NaCl-type gallium telluride by LDA → volume per atom 23.8 Å^3/atom [observed: GaTe (C2/m): volume = 29.94 Å³/atom (diffraction)]